compound, space group, case, expt., theory, result
Fe₂B₂O₅, P-1, -, -, optB88-vdW, enthalpy of formation -1.91 eV per atom
BaIn₂O₄, P2₁/c, on the r2SCAN structure, "band gap 2.8 eV (monoclinic, powder, diffuse reflectance)", "r2SCAN with independent particles and HSE06's gap, where absorption reaches 1 per μm", calculated optical band gap 3.16 eV